Calculated properties

Q: What does r2SCAN+rVV10 give for platinum(II) sulfide (space group P4_2/m, #84)?
A: The computed least direct gap is 0.55 eV.
In the lab, PtS (tetragonal, B17, P42/mmc) shows a band gap of 0.64 eV (polycrystal, thermal gap, p-type).

Q: What does HSE06 give for FeSnSbO6 (space group P-31c)?
A: The computed least direct gap is 3.54 eV, the density is 6.42 g/cm³ and the energy above competing phases is 126 meV/atom.

Task: estimate the HSE06 result for ZrCuSiAs-type LaZnAsO.
Answer: computed least direct gap 1.32 eV and computed band gap with spin-orbit coupling 1.20 eV
When it is measured, the band gap is 1.5 eV (tetragonal ZrCuSiAs-type, quoted from earlier work).

Task: estimate the HSE06 result for calcium zirconium oxide (Ca3Zr2O7) (space group Cmcm, #63).
Answer: computed least direct gap 5.04 eV and computed band gap with spin-orbit coupling 5.04 eV

Q: What does HSE06 give for PbLaCuS3 (space group Pnma)?
A: The computed least direct gap is 2.33 eV and the computed band gap with spin-orbit coupling is 1.79 eV.
As measured, PbLaCuS3 (orthorhombic) has a band gap of 1.5 eV (approximate).

Q: What does HSE06 give for RbAg3Te2 (space group C2/m)?
A: The computed least direct gap is 1.01 eV and the computed band gap with spin-orbit coupling is 0.86 eV.

Q: What does HSE06 give for Y3CoO6 (space group R-3)?
A: The computed least direct gap is 4.51 eV.

Task: estimate the r2SCANh result for intermetallic IrGa3 (space group P4_2/n, #86).
Answer: computed least direct gap 0.80 eV, density 9.80 g/cm³ and energy above competing phases 12 meV/atom

Q: What does HSE06 give for ordered In0.75Al0.25As (space group P-43m, #215)?
A: The computed least direct gap is 1.04 eV.

Q: What does r²SCAN give for chalcopyrite copper aluminum diselenide?
A: The computed least direct gap is 1.50 eV.
As measured, CuAlSe2 (I-42d) has a band gap of 2.7 eV (chalcopyrite, direct).

Q: What does r²SCAN give for copper tin oxide (Cu6SnO8) (space group Fm-3m, #225)?
A: The computed least direct gap is 0.52 eV.

Task: estimate the HSE06 result for Zn2GeSiN4 (space group P2_1, #4).
Answer: computed least direct gap 4.18 eV, density 5.52 g/cm³ and energy above competing phases 6 meV/atom

Task: estimate the HSE06 result for rubidium dititanate (space group C2/m, #12).
Answer: computed least direct gap 5.27 eV, computed band gap with spin-orbit coupling 5.26 eV, density 3.84 g/cm³ and energy above competing phases -17 meV/atom

Task: estimate the r2SCANh result for LaGaTe2 (space group P21/m).
Answer: computed least direct gap 1.70 eV, density 6.45 g/cm³ and energy above competing phases 43 meV/atom

Q: What does HSE06 give for ferroelectric lithium niobate (space group R3c, #161)?
A: The computed least direct gap is 5.18 eV, the density is 4.66 g/cm³ and the energy above competing phases is -27 meV/atom.
Experiment gives it a smallest direct gap of 3.8 eV (single crystal, optical absorption) and a density of 4.64 g/cm³ (trigonal 3m, single crystal).

Q: What does HSE06 give for potassium bismuth selenide (K3BiSe3) (space group P2_13, #198)?
A: The computed least direct gap is 2.88 eV.

Q: What does HSE06+D3 give for BaMgTe2O7 (space group Ama2)?
A: The computed least direct gap is 4.11 eV, the computed band gap with spin-orbit coupling is 4.09 eV, the density is 5.85 g/cm³ and the energy above competing phases is -11 meV/atom.

Q: What does HSE06 give for InAsTe3 (space group R3m)?
A: The computed least direct gap is 1.11 eV and the computed band gap with spin-orbit coupling is 0.24 eV.

Q: What does HSE06 give for PbIn2S4 (space group C2/m)?
A: The computed least direct gap is 2.18 eV.

Task: estimate the HSE06 result for calcium vanadium oxide (Ca2VO3) (space group P-3m1, #164).
Answer: computed least direct gap 3.15 eV, density 4.04 g/cm³ and energy above competing phases 19 meV/atom

Task: estimate the HSE06 result for CuGa3As2Te2 (space group P-4m2, #115).
Answer: computed least direct gap 0.93 eV

Task: estimate the r2SCANh result for lanthanum tantalum oxynitride (space group Fmmm, #69).
Answer: computed least direct gap 1.65 eV, density 9.25 g/cm³ and energy above competing phases 51 meV/atom
As measured, LaTaON2 (alloy, Imma) has a band gap of 2.0 eV (optical measurement).

Q: What does HSE06 give for Zn2Ge2AsP3 (space group C2, #5)?
A: The computed least direct gap is 1.94 eV, the computed band gap with spin-orbit coupling is 1.80 eV, the density is 4.44 g/cm³ and the energy above competing phases is 4 meV/atom.

Task: estimate the HSE06 result for larsenite (PbZnSiO4).
Answer: computed least direct gap 4.64 eV